DFT results

HISS run on C10H4Br4N2 (No. 9), under an applied pressure of 4 GPa finished: calculated energy band gap = 4.20 eV
LAK run on F6OsRb (No. 166) finished: calculated energy band gap = 2.55 eV
HSE06 hybrid DFT run on Ag4S2SiSnTe4 (No. 8), +3.6% [010] uniaxial strain, lateral dimensions fixed finished: calculated energy band gap = 0.81 eV
HSE06+D3(BJ) run on SeZn (No. 194) (remark: doubtful) finished: calculated energy band gap = 0.47 eV; vs expt.: SeZn (cubic, F-43m): band gap = 2.8 eV
HSE06 hybrid DFT run on tetragonal O3RuSr (No. 140) finished: calculated energy band gap = 0.00 eV; vs expt.: O3RuSr (Pnma): band gap = 0 eV (a metal, no gap)
HSE06 hybrid DFT run on HfNb3O8 (R-3m), +2% biaxial strain in the (0001) plane, other dimensions held finished: calculated energy band gap = 0.00 eV
HSE06 hybrid DFT run on B1 TbTe, (110)-plane biaxial strain: +2% finished: calculated energy band gap = 0.00 eV
rev-vdW-DF2 run on Bi2OS2 (No. 129), (001)-plane biaxial strain: -2.25% finished: calculated energy band gap = 0.94 eV; vs expt.: unstrained Bi2OS2 (tetragonal layered, CeOBiS2 type, P4/nmm): band gap = 0.99 eV (powder, diffuse reflectance)